Calculated properties

ScAl3C3 (P63/mmc, #194), ε_biax = +1.5% in the (0001) plane by PET-OMAD-S (machine-learned potential) → volume 11.8 Å³ per atom; vs expt.: unstrained ScAl3C3 (P63/mmc): volume 11.68 Å³/atom (diffraction)
Sr2AlBiO6 (Fm-3m) by DFT-PBE (remark: doubtful: it includes the strain energy of another functional's geometry) → formation energy -2.21 eV per atom
H (I4/mmm, #139), uniaxial [001] strain of +1.2% by PET-MAD-S 1.6+D3(BJ) (machine-learned potential) → energy relative to the unstrained cell 0.074 meV/atom, uniaxial stress, positive in tension 0.073 GPa
In4TeSeS2 (P3m1, #156) by SevenNet-l3i5+D3(BJ) (machine-learned potential) → formation energy -0.47 eV per atom
Ca2SeSO2 (R3m, #160) by AM05 (remark: doubtful: so small a gap may close between the k-points) → computed band gap 0.02 eV
Ba3HfTi2O9 (Pmm2) by DFT-r2SCAN → formation energy -3.55 eV per atom
BaH2 (Pnma, #62), uniaxial [100] strain of +2.4% by HSE06@PBE → computed smallest direct gap 4.389 eV
Ni2SeO (P4/mmm, #123), at a pressure of 7.5 GPa by DFT-PBE → computed band gap 0.00 eV